DFT results

When Ho6WO12 (R-3) is calculated with DFT (r2SCAN), the E$_{form}$ is -3.67 eV per atom.

We ran rev-vdW-DF2 on SiSe (Cmc21) and found that its E$_{form}$ is -0.26 eV per atom.

When α-Ga2O3 (R-3c) is calculated with PBE0, the E$_{form}$ is -1.94 eV per atom. Experiment gives Ga2O3 (C2/m) a formation enthalpy of -1080 kJ/mol.

When tetradymite (Bi2Te2S) (R-3m) is calculated with vdW-DF-cx, the E$_{form}$ is -0.30 eV per atom.

We ran rev-vdW-DF2 on 1T-zirconium ditelluride and found that its E$_{form}$ is -0.90 eV per atom. As measured, it has a formation enthalpy of -294.1 kJ/mol (powder, 298.15 K, fluorine combustion calorimetry).

We ran r2SCAN+U+rVV10 on inverse trirutile WCr$_2$O$_6$ and found that its E$_{form}$ is -2.33 eV per atom.

When TiMgDy$_2$O$_6$ (No. 14) is calculated with DFT (r2SCAN), the E$_{form}$ is -3.62 eV per atom.

When PbTlPS$_4$ (No. 62) is calculated with r2SCAN+rVV10, the E$_{form}$ is -0.55 eV per atom.

We ran DFT (r2SCAN) on CoHoSi$_2$ (No. 63) and found that its E$_{form}$ is -0.76 eV per atom.

When Co$_2$Zr$_6$N (No. 12) is calculated with DFT (r2SCAN), the E$_{form}$ is -0.58 eV per atom.

We ran DFT (r2SCAN) on Nb$_2$Sr$_3$O$_7$ (No. 63) and found that its E$_{form}$ is -3.07 eV per atom.

We ran DFT (r2SCAN) on Ti3SnN (Pm-3m) and found that its E$_{form}$ is -0.98 eV per atom.

We ran DFT (r2SCAN) on SiTeS (No. 57) and found that its E$_{form}$ is -0.40 eV per atom.

We ran r2SCAN+U on neodymium manganite (No. 62) and found that its E$_{form}$ is -2.97 eV per atom.

We ran r2SCAN+rVV10 on Al2BiSb (P-4m2, tetragonal) and found that its E$_{form}$ is -0.10 eV per atom.

We ran OFR2 on CuCo$_2$Ge$_2$ (No. 187) and found that its E$_{form}$ is 0.06 eV per atom.